Computed values

DFT-r2SCAN run on Ga3Al2P2Sb3 (R3m), -0.5% biaxial strain in the (0001) plane finished: atomic volume = 25.1 Å^3/atom
PET-OMAD-S (machine-learned potential) run on tetragonal ordered Mg₀.₅Zn₀.₅O (P4/mmm, #123), uniaxial strain ∥ [110]: -1% finished: atomic volume = 9.5 Å^3/atom
DFT-PBEsol run on hexagonal MgSiZr (P6̄m2, #187) finished: product of resistivity and electron mean free path, averaged over directions = 15.81 10⁻¹⁶ Ω m², basal-plane ρλ = 31.02 10⁻¹⁶ Ω m², ρλ figure of merit for c-axis transport = 7.984 10⁻¹⁶ Ω m², Poisson's ratio νH in the Hill approximation = 0.303, longitudinal wave speed cL in a polycrystal = 5.889 km/s, polycrystalline transverse sound velocity = 3.131 km/s
DFT-PBEsol run on In3SnPb2Sb3 (R3) finished: longitudinal wave speed cL in a polycrystal = 2.891 km/s, polycrystalline transverse sound velocity = 1.520 km/s, θD from the mean sound velocity = 164.2 K
DFT-PBEsol run on Tl2MnSnTe4 (I-42m) finished: atomic volume = 30.4 Å^3/atom; vs lab value: volume = 31.72 Å³/atom (175 K, diffraction)
vdW-DF-C09 run on monoclinic BaCoOS (P2₁/m, #11) finished: largest local spin magnetic moment μ_spin = 2.022 μB; vs lab value: BaCoOS (Cmcm): ordered moment = 2.75 μB (for Co, at 3.5 K, by neutron diffraction, on a powder)
DFT-PBEsol run on orthorhombic ordered Cs₀.₅Na₀.₅S (Imm2, #44) finished: lowest optical phonon frequency at Γ (imaginary shown as negative) = 81.80 cm-1, ε∞ (isotropic average) = 3.160, directionally averaged long-wavelength refractive index = 1.778
DFT-PBEsol run on tetragonal CaTe₂ (I4/mcm, #140) (remark: doubtful: differences from other cells or methods may come from unequal k-meshes, smearings or other settings) finished: mean coefficient of linear thermal expansion at room temperature = 19.30 ppm/°C, Gruneisen gamma at room temperature = 1.714
PET-OMat-S (machine-learned potential) run on hexagonal GePtZn₂ (P6₃/mmc, #194) finished: elastic modulus C44 = 18.77 GPa, Poisson's ratio νH in the Hill approximation = 0.410, longitudinal wave speed cL in a polycrystal = 3.685 km/s, polycrystalline transverse sound velocity = 1.438 km/s, θD from the mean sound velocity = 190.6 K
DFT-r2SCAN run on pyroxene-type BiGaO₃, under uniaxial strain of +2.4% in the [001] direction, other dimensions fixed finished: ε∞ (isotropic average) = 4.722, directionally averaged long-wavelength refractive index = 2.173
DFT-PBEsol run on monoclinic ordered Hg₀.₅Cd₀.₅Se₀.₇₅Te₀.₂₅ (Pm, #6), (100) in-plane biaxial strain of +1.5%, no out-of-plane cell relaxation finished: lowest optical phonon frequency at Γ (imaginary shown as negative) = 22.90 cm-1
DFT-PBEsol run on orthorhombic CNTaV₃ (Imm2, #44) finished: N(E) within ~0.2 eV of EF = 0.780 states/eV per atom, Hill-averaged shear modulus GH = 107.6 GPa, modulus of elasticity (Hill average) = 279.0 GPa, unscreened plasma energy averaged over polarisation directions = 3.470 eV, product of resistivity and electron mean free path, averaged over directions = 11.76 10⁻¹⁶ Ω m², Poisson's ratio νH in the Hill approximation = 0.297